| Compound | Symmetry | Case | Functional | Remark | Result | lab value |
|---|---|---|---|---|---|---|
| yttrium scandate | R3c | - | MACE-MPA-0 (machine-learned potential) | without LO-TO splitting | highest zone-center phonon 606 cm-1 | - |
| Hf₂KO₆Sc | Amm2 | under 2.5 GPa | PBEsol | doubtful | electron effective mass 2.17 m_e | - |
| YPb2Ge2 | P-3m1 | - | PET-MAD-S 1.6 (machine-learned potential) | - | volume 28.6 Å³/atom | - |
| lithium iron(III) oxide | I4₁/amd | - | PBEsol | - | magnetic moment 0.00 μB/atom | - |
| Ni2GeO4 | Fd-3m | +1.5% biaxial strain in the (001) plane | PBEsol | doubtful | electron effective mass 0.77 m_e | - |
| MoCl3 | - | sheet, +3.6% biaxial strain in its plane | HSE06@PBE | doubtful | ionization potential 5.48 eV | - |
| Cd₂Se₂Te₃Zn₃ | R3m | in the Mg₂Zn₃Se₂Te₃ lattice | HSE06 | - | theoretical smallest direct gap 1.099 eV | - |
| tistarite (titanium(III) oxide) | - | biaxially strained by +1% in the (10-10) plane | LDA | doubtful | density of states within about 0.2 eV of the Fermi level 0.417 states/eV per atom | - |
| AlIn₂N₅Sc₂ | R3m | - | PBEsol | - | electron effective mass 0.40 m_e | - |
| GaAlBN3 | P-3m1 | - | HSE06 | - | theoretical smallest direct gap 2.680 eV | - |
| SSe₃Zr₄ | Pm-3m | - | PBE | doubtful | density of states within about 0.2 eV of the Fermi level 0.808 states/eV per atom | - |
| barium digermanate | P-1 | - | LAK | doubtful: it includes the strain energy of another functional's geometry | formation energy -2.22 eV/atom | - |
| NbO₄V | Cmmm | - | r2SCAN | - | density of states within about 0.2 eV of the Fermi level 0.406 states/eV per atom; spin polarisation near the Fermi level 82.21 %; largest spin moment on one atom 1.635 μB | - |
| AlNi₂Ru | Fm-3m | - | LDA | - | density of states within about 0.2 eV of the Fermi level 1.467 states/eV per atom; mean Fermi velocity 1.405 10⁵ m/s; spin polarisation near the Fermi level -38.52 %; largest spin moment on one atom 0.491 μB | - |
| P₄S₅Se | Cm | - | PBE+D3(BJ) | - | volume 19.1 Å³/atom | - |
| vanadium pentasulfide | I4/mmm | - | PET-OMAD-S (machine-learned potential) | - | volume 28.2 Å³/atom | - |
| Al₂AsGa₂P₃ | Amm2 | - | LAK | - | theoretical band gap 2.12 eV | - |
| Co₇Mn | P4/mmm | +3% biaxial strain in (001), no Poisson relaxation | MEAM (force field) | - | energy relative to the unstrained cell 22.87 meV/atom; mean in-plane stress, positive in tension 10.25 GPa | - |
| CoIrNiSi₆ | I4mm | - | r2SCAN | - | density of states within about 0.2 eV of the Fermi level 0.286 states/eV per atom | - |
| CuNi₂Sn | P3m1 | biaxially strained by -3% in the (0001) plane | PBE | - | density of states within about 0.4 eV of the Fermi level 0.573 states/eV per atom; energy relative to the unstrained cell 23.23 meV/atom; mean in-plane stress, positive in tension -9.376 GPa | - |
| Pb2SnTiO6 | Pmm2 | - | PBE+U | - | hole mass (harmonic mean over directions) 0.641 m_e | - |
| Fe4CoPt5 | P4/mmm | - | PET-OMat-S (machine-learned potential) | - | shear modulus (Hill average) 140.4 GPa; Young's modulus (Hill average) 338.8 GPa; elastic constant C11 445.0 GPa; elastic constant C12 45.61 GPa; elastic constant C13 124.0 GPa; elastic constant C33 272.2 GPa | - |
| O₈Ti₃W | C2/m | biaxially strained by +1% in the (001) plane | r2SCAN | - | volume 10.8 Å³/atom | - |
| Er₂Mn₇P₄ | Pmn2₁ | - | PBE | - | formation energy -0.71 eV/atom | - |
| WMo3 | P2/m | -2.4% uniaxial strain along [001] | PBEsol | - | density of states within about 0.2 eV of the Fermi level 0.569 states/eV per atom; mean Fermi velocity 7.189 10⁵ m/s; uniaxial stress, positive in tension -9.446 GPa | - |
| Cd₃Pt₃SnZn | Pmm2 | - | PET-OMat-S (machine-learned potential) | - | lowest optical phonon at the zone centre (negative if imaginary) 24.22 cm⁻¹ | - |
| β-Sn | I41/amd | at 1 GPa | PBEsol | - | volume 26.3 Å³/atom | Sn (I41/amd) at ambient pressure: volume 27.06 Å³/atom (298 K, diffraction) |
| N₄Nb₃Ta | C2 | - | PBEsol | - | shortest distance from Ta to its first shell of neighbours 2.200 Å; longest distance from Ta to its first shell of neighbours 2.234 Å | - |
| SSeW | - | 2D form, +1% uniaxial strain along the shortest lattice vector | r2SCAN | - | energy relative to the unstrained cell 1.198 meV/atom; uniaxial stress, positive in tension 1.302 N/m | - |
| GePd₃Pt₃Si₂ | P-6 | - | RPBE | - | density of states within about 0.2 eV of the Fermi level 0.186 states/eV per atom | - |
| HfIrO₈Ru₂ | Pmmm | - | r2SCAN | - | density of states within about 0.4 eV of the Fermi level 0.516 states/eV per atom | - |
| Ga₃LuO₆ | Cm | - | HSE06@PBE | - | theoretical band gap 4.39 eV | - |